DFT results

Experimentally, VS (Pnma) has a volume of 14.11 Å³/atom (diffraction). With DFT (PBEsol), we obtain for MnP-type VS a volume per atom of 13 Å3/atom.